Computed values

BN (Fmm2), +4.5% shear strain between [100] and [010] by evGW0@r²SCAN => calculated direct gap E_g,dir 6.624 eV; vs experimental value: BN (hexagonal (h-BN), P63/mmc): smallest direct gap = 6.45 eV (film, doped, 300 K, photocurrent excitation spectroscopy)
KNbCl6 (R-3), at 8 GPa by HSE06 => calculated band gap 2.95 eV